First-principles data

CsVO2 (I-42d)
functional: r2SCAN+U
volume: 18.9 Å^3/atom

KSbO(OH)4 (P-1)
functional: r²SCAN
volume: 10.6 Å^3/atom

Ni3In2Ga (P6/mmm)
functional: r²SCAN
volume: 16.1 Å^3/atom

Ag3In4AsS6 (R3)
functional: r²SCAN
volume: 25.2 Å^3/atom

CsMnH3 (P63/mmc)
functional: r²SCAN
volume: 18.2 Å^3/atom

KVCl6 (I-4)
functional: r2SCAN+rVV10
volume: 26.5 Å^3/atom

CaMn2Al2 (I4/mmm)
functional: revTPSS
volume: 18.5 Å^3/atom

Ba11AlAs9 (Iba2)
functional: r2SCAN+rVV10
volume: 33.3 Å^3/atom

Au3Sn4 (R-3m)
functional: r²SCAN
volume: 24.0 Å^3/atom

ScZr3Pd4Pt8 (I4/mmm)
functional: r²SCAN
volume: 16.1 Å^3/atom

BeAlAsTe (Pmm2)
functional: r²SCAN
volume: 22.9 Å^3/atom

ordered Ga0.2Al0.8P (R3m)
functional: r2SCAN+rVV10
volume: 20.4 Å^3/atom

Nb6V3O11 (P1)
functional: r2SCAN+U
volume: 11.8 Å^3/atom

MgNiTe (F-43m)
functional: r²SCAN
volume: 18.5 Å^3/atom

BaPtAl (P63/mmc)
functional: vdW-DF3-opt2
volume: 26.8 Å^3/atom

Lu3BiTi4O14 (R-3m)
functional: r2SCAN+U
volume: 11.7 Å^3/atom

Ir2CoGa (I4/mmm), NSP calculation
functional: r²SCAN
volume: 13.1 Å^3/atom

TiMo3N4 (Fmm2)
functional: r²SCAN
volume: 9.9 Å^3/atom

ordered Mg0.5Cd0.5S (P3m1)
functional: r2SCAN+rVV10
volume: 23.7 Å^3/atom

ordered Mg0.75Cd0.25Po (P-43m)
functional: r2SCAN+rVV10
volume: 36.7 Å^3/atom

Fe8Co3Pt (I4/mmm)
functional: r²SCAN
volume: 12.0 Å^3/atom

Hf2BeB (Amm2)
functional: GGA-PBEsol
volume: 13.8 Å^3/atom

K2NaAgAl4S8 (P-1)
functional: r2SCAN+rVV10
volume: 22.2 Å^3/atom

GeS2 (Pmc21)
functional: r2SCAN+rVV10
volume: 23.0 Å^3/atom
experiment: GeS2 (I-42d): volume = 22.88 Å³/atom (diffraction)